PBEsol+D3 run on Ca1 F6 Ge1 (space group R-3m, no. 166) finished: lowest optical phonon at the zone centre (negative if imaginary) = -81.54 cm⁻¹
rVV10 run on ZrTiTe4 (space group P2/m), +1.2% biaxial strain in the (100) plane finished: density of states within about 0.2 eV of the Fermi level = 0.393 states/eV per atom, energy relative to the unstrained cell = 2.084 meV/atom, mean in-plane stress, positive in tension = 0.981 GPa
DFT-PBEsol run on Cs2MgI2Cl2 (space group I4/mmm) (remark: without LO-TO splitting) finished: highest zone-center phonon frequency = 223 cm-1
DFT (r2SCAN) run on Al1 B1 N2 (space group Pmn2_1, no. 31), (100) biaxial strain, ε = +1% finished: lattice constant a = 2.817 Å, lattice constant b = 5.067 Å, lattice constant c = 4.563 Å, density = 3.356 g/cm³, mean distance to the nearest neighbour = 1.649 Å, shortest distance from N to its first shell of neighbours = 1.557 Å
hybrid DFT (HSE06) run on Br3 Sb1 Sr3 (space group Pm-3m, no. 221) finished: calculated band gap = 2.30 eV
LDA (VWN) run on Ca1 H1 Mg1 Sb1 (space group P4/nmm, no. 129), in the CaMgBiH lattice finished: calculated band gap = 0.35 eV
hybrid DFT (HSE06) run on V6WSi (space group Pm-3) finished: volume = 13.3 Å³/atom
DFT (r2SCAN) run on VIr5 (space group P4/mmm) finished: formation energy = -0.20 eV/atom
HSE06+D3(BJ) run on C2 Cu1 N2 Se2 (space group P-1, no. 2) finished: calculated band gap = 1.37 eV
TPSSh run on Al2 Ga2 N3 P1 (space group Cmm2, no. 35) finished: calculated band gap = 0.69 eV
rev-vdW-DF2 run on La1 S2 Sc1 (space group P4/mmm, no. 123) finished: formation energy = -2.03 eV/atom
DFT-PBEsol run on Mg2SnSiAs4 (space group I-4) (remark: doubtful) finished: mean electronic relative permittivity = 11.05, mean lattice thermal conductivity at 300 K = 8.689 W/(m K), lattice thermal conductivity across the c axis at 300 K = 8.766 W/(m K), lattice thermal conductivity along the c axis at 300 K = 8.536 W/(m K), mean lattice thermal conductivity at 300 K with a single isotope of each element = 8.807 W/(m K), long-wavelength refractive index (mean over directions) = 3.325
DD-r2SCANH run on Cs2 S4 Sn2 Sr1 (space group C2/m, no. 12) finished: calculated band gap = 1.88 eV
M06-SX run on Ca2AgInSe4 (space group I-42m) finished: calculated smallest direct gap = 2.509 eV
DFT-PBEsol run on ordered Mg0.4Zn0.6S0.6Se0.4 (space group R3m, no. 160) finished: volume = 21.8 Å³/atom
PET-OMat-S (machine-learned potential) run on Hf1 In1 Pd6 (space group P4/mmm, no. 123) finished: volume = 16.3 Å³/atom
SevenNet-l3i5 (machine-learned potential) run on Ga2 Ni4 Sc1 Y1 (space group P-6m2, no. 187) finished: volume = 15.5 Å³/atom
MACE-MPA-0 (machine-learned potential) run on ordered Mg0.5Hg0.5Te (space group C2/m, no. 12) finished: lowest optical phonon at the zone centre (negative if imaginary) = 15.75 cm⁻¹
PBEsol+DMFT run on Fe1 Hf2 Mn1 Ru4 (space group I4/mmm, no. 139) finished: largest lasting moment of a d shell in the paramagnet = 3.526 μB, largest instantaneous moment of a d shell = 3.713 μB
PBE0 run on Al1 Cu1 S2 (space group C2, no. 5) finished: volume = 21.4 Å³/atom; vs experiment: Al1 Cu1 S2 (I-42d): volume = 18.38 Å³/atom (diffraction)
DFT (r2SCAN) run on F3 K1 Li2 (space group Immm, no. 71) finished: volume = 11.4 Å³/atom
hybrid DFT (HSE06) run on Zr2WIn (space group P4/mmm) finished: elastic constant C13 = 98.46 GPa, elastic constant C33 = 160.4 GPa, elastic constant C44 = 46.82 GPa, Poisson's ratio (Hill average) = 0.323, longitudinal speed of sound in a polycrystal = 4.546 km/s, transverse speed of sound in a polycrystal = 2.326 km/s
DFT (r2SCAN) run on Ca2 O8 Sn3 (space group C2/m, no. 12), +2% [010] uniaxial strain finished: volume = 14.0 Å³/atom
DFT (r2SCAN) run on Nb1 S4 Sc1 (space group C2/m, no. 12) finished: mean distance from the S site to its first shell of neighbours = 2.499 Å